Calculations on zinc oxide with PET-MAD-S 1.6 (machine-learned potential) yield a mean atomic volume of 11.8 Å^3/atom. In the lab, it shows a volume of 11.90 Å³/atom (293 K, diffraction).

With rigid-ion Morse (force field), we obtain for Ti₂ZrBa₃O₉ in Cmm2 (+0.8% (100) biaxial strain) (remark: doubtful) a mean atomic volume of 13.6 Å^3/atom.

Calculations on Sc₃B₅N₈ in P3m1 with r2SCAN+D3(BJ) yield a mean atomic volume of 10.0 Å^3/atom.

Calculations on GaIn₂BAs₄ in I-4 (+2% (100) biaxial strain) with PET-OMat-S (machine-learned potential) yield a mean atomic volume of 23.8 Å^3/atom.

With DFT (PBEsol), we obtain for FeB-type NiY in Pnma a mean atomic volume of 19.3 Å^3/atom. Experimentally, it has a volume of 20.34 Å³/atom (diffraction).

Calculations on Sc₂O₂Se in I4/mmm (at a pressure of 15 GPa) with PET-OMat-S (machine-learned potential) yield a mean atomic volume of 13.3 Å^3/atom.

Calculations on orthorhombic perovskite lanthanum chromite (opposite spins on successive (110) layers) with DFT (PBE) yield a mean atomic volume of 11.9 Å^3/atom. Experimentally, LaCrO3 (Pnma) has a volume of 11.76 Å³/atom (293 K, diffraction).

With MACE-MPA-0 (machine-learned potential), we obtain for ZrHf₃O₈ in P-4m2 a mean atomic volume of 11.4 Å^3/atom.